Calculated properties

Ca2K2Si2O7 in P63/mmc, no. 194, (0001) facet; r²SCAN+rVV10 (remark: from the mean of two faces 1.0 eV apart; a learned potential puts a cut that couldn't be used 0.34 J/m² lower; the crystal distorts in a learned potential); semilocal ionisation energy 5.64 eV; semilocal electron affinity 2.49 eV
BeMgSe2 in I-42d, no. 122, (110) facet, against: ZnSe; r²SCAN+rVV10; semilocal ionisation energy 6.22 eV; semilocal electron affinity 3.05 eV
LiTlCdSe3 in Cm, (010) surface, atoms: as cut; r²SCAN+rVV10; semilocal ionisation energy 5.40 eV; semilocal electron affinity 4.47 eV
Zn2GeTe4 in I-4, no. 82, (100) facet; r²SCAN+rVV10; semilocal ionisation energy 4.73 eV; semilocal electron affinity 4.26 eV
wurtzite CdSe in P63mc, (10-10) surface; r2SCAN meta-GGA; semilocal ionisation energy 6.02 eV; vs experiment: CdSe (P63mc): ionisation energy 6.62 eV (photoemission)
CoSbSe in P213, (100) surface, atoms: as cut; r²SCAN+rVV10; semilocal ionisation energy 5.47 eV; semilocal electron affinity 4.77 eV
GdBiS3 in Pnma, (101) surface, against: GaAs; r²SCAN+rVV10; semilocal ionisation energy 6.27 eV; semilocal electron affinity 4.31 eV
AlScCO in R-3m, no. 166, (01-12) facet; r²SCAN+rVV10; semilocal ionisation energy 3.37 eV; semilocal electron affinity 2.76 eV
AlKF4 in P21/m, no. 11, (100) facet, atoms: as cut; r²SCAN+rVV10; semilocal ionisation energy 5.13 eV; semilocal electron affinity -2.87 eV
GaMg2AgSe4 in I-42m, no. 121, (110) facet; r2SCAN meta-GGA; semilocal ionisation energy 6.16 eV; semilocal electron affinity 4.15 eV
In6MoO12 in R-3, (0001) surface, against: water; r2SCAN meta-GGA; semilocal ionisation energy 7.21 eV; semilocal electron affinity 4.46 eV
olivine Cd2GeO4, (100) facet, atoms: as cut; r2SCAN meta-GGA; semilocal ionisation energy 4.97 eV; semilocal electron affinity 3.22 eV
Pb2NaIO6 in P21/c, no. 14, (10-1) facet; r²SCAN+rVV10; semilocal ionisation energy 6.03 eV; semilocal electron affinity 2.50 eV
Mo2AuBiO8 in C2/m, no. 12, (010) facet; r²SCAN+rVV10; semilocal ionisation energy 5.24 eV; semilocal electron affinity 3.21 eV
BeZn3S4 in I-42m, no. 121, (110) facet; r²SCAN+rVV10; semilocal ionisation energy 6.43 eV; semilocal electron affinity 3.06 eV
CdSiAsP in Cc, no. 9, (20-1) facet; r²SCAN+rVV10; semilocal ionisation energy 5.33 eV; semilocal electron affinity 3.94 eV
anti-Ruddlesden-Popper Bi2Ba4O, (001) facet; r²SCAN+rVV10 (remark: the crystal distorts in a learned potential); semilocal ionisation energy 3.57 eV; semilocal electron affinity 2.72 eV
orthorhombic Nd2S3, (010) facet, atoms: as cut, against: water; r²SCAN+rVV10 (remark: 4f levels left out); semilocal ionisation energy 4.21 eV; semilocal electron affinity 3.29 eV; margin for making hydrogen at pH 7 without a hybrid 0.74 eV; margin for making oxygen at pH 7 without a hybrid -1.05 eV; limiting margin for splitting neutral water without a hybrid -1.05 eV
Zn4CdO5 in Cmc21, no. 36, (310) facet; r²SCAN+rVV10; semilocal ionisation energy 6.00 eV; semilocal electron affinity 5.15 eV
RuNdSr2O6 in C2/m, no. 12, (100) facet, against: InP; r²SCAN+rVV10 (remark: from the mean of two faces 0.9 eV apart; the crystal distorts in a learned potential; 4f levels left out); semilocal ionisation energy 4.18 eV; semilocal electron affinity 3.00 eV
MgCu2SiTe4 in I-4, no. 82, (102) facet; r²SCAN+rVV10; semilocal ionisation energy 5.17 eV; semilocal electron affinity 4.35 eV
GeSe3 in P21/m, no. 11, (001) facet, against: water; r²SCAN+rVV10 (remark: from the mean of two faces 0.3 eV apart; the crystal distorts in a learned potential); semilocal ionisation energy 4.79 eV; semilocal electron affinity 4.60 eV
Sn4CaTe5 in I4/mmm, no. 139, (110) facet, against: InP; r²SCAN+rVV10 (remark: about 0.8 eV more on a face of like energy); semilocal ionisation energy 3.98 eV; semilocal electron affinity 3.58 eV
MoW11O36 in P1, no. 1, (100) facet, against: TiO2; r²SCAN+rVV10; semilocal ionisation energy 9.83 eV; semilocal electron affinity 7.52 eV
InSbSe in Pnma, no. 62, (010) facet, atoms: as cut; r²SCAN+rVV10; semilocal ionisation energy 4.98 eV; semilocal electron affinity 4.10 eV
GeSi2S6 in I-42d, no. 122, (110) facet; r²SCAN+rVV10 (remark: about 0.7 eV more on a face of like energy); semilocal ionisation energy 6.79 eV; semilocal electron affinity 3.69 eV
BaPbSi2O6 in Cmcm, (010) surface, atoms: as cut; r²SCAN+rVV10; semilocal ionisation energy 3.26 eV; semilocal electron affinity -1.15 eV
CaFe2O4-type Y2SrO4, (010) facet; r2SCAN meta-GGA; semilocal ionisation energy 4.60 eV; semilocal electron affinity 0.31 eV
Sr2Pb3O8 in C2/m, (100) surface; r2SCAN meta-GGA; semilocal ionisation energy 4.08 eV; semilocal electron affinity 2.35 eV
La3YO6 in Ia-3, (111) surface; r²SCAN+rVV10; semilocal ionisation energy 5.27 eV; semilocal electron affinity 1.90 eV
GaMg2PN4 in Pc, no. 7, (010) facet, against: CdTe; r²SCAN+rVV10; semilocal ionisation energy 5.31 eV; semilocal electron affinity 1.32 eV
ZnAlSbTe in R3m, (11-20) surface, against: water; r²SCAN+rVV10; semilocal ionisation energy 5.15 eV; semilocal electron affinity 3.52 eV